First-principles data

Task: estimate the PET-OMAD-S (machine-learned potential) result for chalcopyrite TlAgSe2 (I-42d, tetragonal).
Answer: V/N 28.4 Å³ per atom
Experimentally, TlAgSe2 (P-31m) has a volume of 28.01 Å³/atom (diffraction).

Q: What does LDA give for RbKZn2P2 (rubidium potassium zinc phosphide) (P-3m1, trigonal)?
A: The V/N is 23.4 Å³ per atom.

Task: estimate the PBEsol result for Be2Sn2P3Sb (C2).
Answer: V/N 21.3 Å³ per atom

Q: What does HSE06 give for intermetallic BaYAu2 (P4/mmm, tetragonal)?
A: The V/N is 27.1 Å³ per atom.

Task: estimate the AM05 result for intermetallic BaAg2Al (R-3m, rhombohedral).
Answer: V/N 26.1 Å³ per atom

Task: estimate the r²SCAN+rVV10 result for intermetallic IrSn2 (Fm-3m, cubic).
Answer: V/N 21.3 Å³ per atom
Experimentally, it has a volume of 21.22 Å³/atom (diffraction).

Task: estimate the optB88-vdW result for intermetallic ZrV4W (F-43m, cubic).
Answer: V/N 15.2 Å³ per atom

Task: estimate the PET-MAD-S 1.6+D3(BJ) (machine-learned potential) result for CdSiN2 (I-42d, tetragonal) (+2.4% biaxial strain in the (001) plane).
Answer: V/N 11.8 Å³ per atom

Task: estimate the N12 result for Cd4SSe2Te (I-42m, tetragonal).
Answer: V/N 28.9 Å³ per atom

Q: What does PBEsol give for Pb2SeTe (R-3m, rhombohedral) (-3% biaxial strain in the (0001) plane)?
A: The V/N is 29.9 Å³ per atom.

Q: What does HSE06 give for Ba2AuSi (barium gold silicide) (R3m, rhombohedral)?
A: The V/N is 40.1 Å³ per atom.

Task: estimate the M06-SX result for Zn2SnSe4 (zinc tin selenide) (I-42m, tetragonal).
Answer: V/N 25.5 Å³ per atom

Q: What does PBEsol give for Ca8N4Se (F-43m, cubic)?
A: The V/N is 22.4 Å³ per atom.

Q: What does r2SCAN give for intermetallic ScZrZn4Ga2 (P-6m2, hexagonal)?
A: The V/N is 16.7 Å³ per atom.

Q: What does MACE-MPA-0 (machine-learned potential) give for intermetallic In5Sn (Cmmm, orthorhombic) (remark: doubtful: it relaxed to a cell whose proportions differ from the given one's by over 8%)?
A: The V/N is 27.3 Å³ per atom.

Q: What does r2SCAN give for Hf4Zr2TiCrN4 (Imm2)?
A: The V/N is 14.6 Å³ per atom.

Q: What does rMS-RPBEl give for intermetallic Ta2MnRu (Fm-3m, cubic)?
A: The V/N is 14.9 Å³ per atom.

Task: estimate the PBEsol result for HfPdSi (hafnium palladium silicide) (Pnma, orthorhombic).
Answer: V/N 15.7 Å³ per atom
In experiments on it, the volume is 16.05 Å³/atom (diffraction).

Q: What does PBEsol give for intermetallic Ti3Ru4Al (Pmmm, orthorhombic)?
A: The V/N is 13.9 Å³ per atom.

Q: What does MACE-MPA-0 (machine-learned potential) give for SnCu2MgSSe3 (Cm, monoclinic)?
A: The V/N is 23.7 Å³ per atom.

Q: What does optB86b-vdW give for Hf2WIn (P4/mmm)?
A: The V/N is 19.8 Å³ per atom.

Task: estimate the PET-OMAD-S (machine-learned potential) result for ScYAlN3 (P-3m1).
Answer: V/N 11.2 Å³ per atom

Task: estimate the SevenNet-l3i5 (machine-learned potential) result for CdB2O4 (Cccm, orthorhombic).
Answer: V/N 9.9 Å³ per atom

Task: estimate the PBEsol result for TiV2Ga3 (Cmmm) (-1.2% uniaxial strain along [010]).
Answer: V/N 14.0 Å³ per atom

Task: estimate the r2SCAN result for CaMg2S3 (calcium magnesium sulfide) (Immm, orthorhombic).
Answer: V/N 19.5 Å³ per atom

Q: What does r2SCAN give for CaAlSi (calcium aluminum silicide) (Cmcm, orthorhombic)?
A: The V/N is 20.8 Å³ per atom.

Q: What does SevenNet-0 (machine-learned potential) give for Al3InAsSb3 (Cm, monoclinic) (+3% biaxial strain in the (001) plane)?
A: The V/N is 30.5 Å³ per atom.

Task: estimate the PBEsol result for Pt2AuAl (P4/mmm).
Answer: V/N 15.1 Å³ per atom

Task: estimate the rVV10 result for intermetallic Mg2InGa (P4/mmm, tetragonal).
Answer: V/N 21.8 Å³ per atom

Task: estimate the MACE-MPA-0 (machine-learned potential) result for Mg3ZnSe4 (magnesium zinc selenide) (R-3m, rhombohedral).
Answer: V/N 20.4 Å³ per atom

Task: estimate the PBEsol result for Nb2Mn3Sn (R-3m).
Answer: V/N 14.5 Å³ per atom

Task: estimate the r²SCAN+D3(BJ) result for CaAl2Se4 (calcium aluminum selenide) (I-4, tetragonal).
Answer: V/N 25.8 Å³ per atom